First-principles data

- AuCu3-type YPt3: r²SCAN E_f -1.06 eV per atom; vs experimental value: formation enthalpy = -347.6 kJ/mol (direct synthesis calorimetry)
- KLiPt4Al8 [R-3m]: r²SCAN E_f -0.84 eV per atom
- ZrTeO4 [P21/c]: r²SCAN E_f -2.37 eV per atom
- C3H10PO3N [P2_1]: r2SCAN+rVV10 E_f -0.70 eV per atom
- Yb4Al2Sb2Se3 [R-3m]: r²SCAN E_f -1.45 eV per atom
- Fe6SiSb3 [P6_3/m]: r²SCAN E_f 0.04 eV per atom
- MgCl2 [Pnnm]: r²SCAN E_f -2.14 eV per atom; vs experimental value: MgCl2 (R-3m): formation enthalpy = -641.32 kJ/mol (298.15 K)
- AgPtO2 [Pmmm]: r²SCAN E_f -0.38 eV per atom
- IrO2 [Pbcn]: r²SCAN E_f -0.86 eV per atom; vs experimental value: IrO2 (P42/mnm): formation enthalpy = -57.4 kcal/mol, or -0.83 eV/atom (298 K)
- InB4O6 [R-3]: r²SCAN E_f -2.19 eV per atom
- Mg11Ga18S36 [P1]: r²SCAN E_f -1.07 eV per atom
- V3FePt2 [P4/mmm]: r²SCAN E_f -0.37 eV per atom
- Ti3Pt4C2 [R-3m]: r²SCAN E_f -0.63 eV per atom
- Na26Li2Mg24RhBi25 [P2]: r2SCAN+rVV10 E_f -0.48 eV per atom
- LiGdHg7Cd7Te8Se8 [P1]: r2SCAN+rVV10 E_f -0.53 eV per atom
- GaNb2O5 [P-1]: r²SCAN E_f -2.39 eV per atom
- NaMgSbO4 [Pbcn]: r²SCAN E_f -2.11 eV per atom
- K2HfGeO5 [P4/nmm]: r²SCAN E_f -2.50 eV per atom
- B4O3N2 [Cm]: r²SCAN E_f -2.00 eV per atom
- Cs3Ca2F7 [I4/mmm]: r2SCAN+rVV10 E_f -3.44 eV per atom
- K4YSb3Te8 [P4_332]: r2SCAN+rVV10 E_f -0.85 eV per atom
- KSc5Ir4Ag2 [P4/mmm]: r²SCAN E_f -0.76 eV per atom
- LaAc2V2N6 [I4/mmm]: r²SCAN E_f -1.46 eV per atom
- HfZr2Si4Se [I-4m2]: r²SCAN E_f -0.89 eV per atom